Calculated properties

FeCo2Sn3 (Cmmm), -0.5% uniaxial strain along [100] by GGA-PBEsol => near-Fermi-level density of states (DOS, window half-width ≈ 0.2 eV) 1.041 states/eV per atom, spin polarisation near the Fermi level -60.63 %, maximum local spin moment 1.409 Bohr magnetons, strain energy per atom 0.254 meV per atom, σ$_{uniaxial}$ (tensile > 0) -0.944 GPa
Ruddlesden–Popper Sr$_{2}$FeO$_{3}$F, (001)-plane biaxial strain: -0.5% by GGA-PBE => maximum local spin moment 3.483 Bohr magnetons, avg. in-plane stress (+ = tension) -0.953 GPa
Sn2Ge5Si (P3m1) by rSCAN (remark: doubtful: it includes the strain energy of another functional's geometry) => enthalpy of formation 0.10 eV atom⁻¹
Cd$_{2}$STe (P3m1) by MS2 => computed E$_{g}$^dir 0.377 eV
HfTiV$_{2}$Se$_{8}$ (Cmm2) by AM05 => net magnetic moment μ 0.16 Bohr magnetons per atom
TaNbN$_{2}$ (P$\bar{6}$) by DFT-LDA => near-Fermi-level density of states (DOS, window half-width ≈ 0.4 eV) 0.139 states/eV per atom
FeCo$_{3}$Cu$_{3}$O$_{8}$ (R$\bar{3}$m) by PBE+U => net magnetic moment μ 0.80 Bohr magnetons per atom
AuCu$_{4}$In$_{3}$ (P$\bar{6}$m2) by GGA-PBEsol => enthalpy of formation 0.20 eV atom⁻¹
Cu$_{2}$PI (P$\bar{6}$m2) by DFT-LDA => near-Fermi-level density of states (DOS, window half-width ≈ 0.4 eV) 0.363 states/eV per atom
ZrTa$_{2}$ (I4/mmm), -1.5% strain applied along the [001] axis by rSCAN => near-Fermi-level density of states (DOS, window half-width ≈ 0.2 eV) 1.213 states/eV per atom, ⟨v$_{F}$⟩ 3.861 10⁵ m/s
HgZnS$_{2}$ (P6$_{3}$mc), +1.6% strain applied along the [11$\bar{2}$0] axis by GGA-PBEsol => softest optical mode frequency at q = 0 (negative if unstable) 24.69 cm-1
Zn$_{5}$S$_{4}$Se (R3m), -1% strain applied along the [0001] axis by GGA-PBEsol => computed E$_{g}$^dir 1.616 eV
VZr (Pm$\bar{3}$m), uniaxial [001] strain of +2.4%, laterally clamped by GGA-PBEsol => net magnetic moment μ 0.00 Bohr magnetons per atom
Mn$_{5}$Co$_{4}$Ni (P4/mmm) by GGA-PBE => near-Fermi-level density of states (DOS, window half-width ≈ 0.2 eV) 0.797 states/eV per atom, spin polarisation near the Fermi level 67.07 %, maximum local spin moment 3.135 Bohr magnetons
rock-salt niobium carbide by GGA-PBEsol => density ρ 7.937 g/cm3, mean nearest-neighbour distance 2.222 Å, length of lattice vector a 4.445 Å, average nearest-neighbor distance at the 6-coordinate Nb site 2.222 Å; vs measured: density = 7.8 g/cm³ (298 K), a = 4.47 Å (fcc, 298 K)
Tl$_{3}$AsS$_{3}$ (R3m), at a pressure of 1.5 GPa by PET-OMAD-S (machine-learned potential) => volume 24.3 Å3/atom; vs measured: Tl3AsS3 (R3m) at ambient pressure: volume = 26.41 Å³/atom (diffraction)